Computed values

In3Ga2P3Bi2 [#160], at the lattice parameters of In3Ga2P3Sb2 | r2SCAN | theoretical energy band gap: 0.00 eV
TiTa4 [#166], (0001) in-plane biaxial strain of -2.4% | HSE06 | theoretical energy band gap: 0.00 eV
CaAlAsO [#186] | r2SCAN | theoretical energy band gap: 2.54 eV
Cs3LaIn2S6 [Cm] | HSE06 | theoretical energy band gap: 2.89 eV
Sr3In2O6 [#139] | revTPSS | theoretical energy band gap: 0.99 eV
KN3 [#123] | HSE06@PBE | theoretical energy band gap: 4.82 eV
Be3HgS4 [Cmmm] | HSE06 (remark: doubtful) | theoretical energy band gap: 0.30 eV
MgCd2WO6 [#146] | HSE06 | theoretical energy band gap: 4.01 eV
KScS2 [#164] | HSE06 | theoretical energy band gap: 2.88 eV
LaPt2Ge2 [I4/mmm] | HISS+SOC | theoretical energy band gap: 0.00 eV [experiment: LaPt2Ge2 (P21/c): band gap = 0 eV (a metal, no gap)]
1T-VSe2 [P-3m1] | HISS | theoretical energy band gap: 0.00 eV
Zr2MoAu [#123] | r2SCAN | theoretical energy band gap: 0.00 eV
InGa2AlP4 [#121] | PBEsol | theoretical energy band gap: 1.44 eV
Ag2HgSiSeTe3 [Cm] | HSE06 | theoretical energy band gap: 0.85 eV
wurtzite CdS | PBEsol | theoretical energy band gap: 1.09 eV [experiment: band gap = 2.5 eV]
Bi3Sb2Se [#164], at the lattice parameters of Bi3Sb2Te | r2SCAN | theoretical energy band gap: 0.00 eV
Ru3Mo3Al2 [#155] | HSE06 | theoretical energy band gap: 0.00 eV
Co3Al2B2 [Cmmm] | LDA | theoretical energy band gap: 0.00 eV
Ag2S [C2/m] | HSEsol | theoretical energy band gap: 0.00 eV [experiment: Ag2S (low-temperature monoclinic, P21/c): band gap = 1.0 eV (298 K)]
ZnO [#216] | WC | theoretical energy band gap: 0.59 eV [experiment: band gap = 3.27 eV (zinc blende)]
Al2NP [#156] | HSE06 | theoretical energy band gap: 0.35 eV
HfTa2Pt2S10 [#12], (100) in-plane biaxial strain of -0.75% | HSE06+D3(BJ) | theoretical energy band gap: 0.00 eV
Cu6SnWSe7S [#160] | HSE06 | theoretical energy band gap: 1.28 eV
Ta2Mo2CN [#44] | HSE06 | theoretical energy band gap: 0.00 eV